wolframite NiWO4 / r²SCAN+D3 / cell volume per atom: 10.5 A^3/atom; vs observed: volume 10.65 Å³/atom (diffraction)
pyrochlore Y2Ti2O7 / r²SCAN (remark: the highest polar mode's) / zone-center TO phonon frequency: 543 cm⁻¹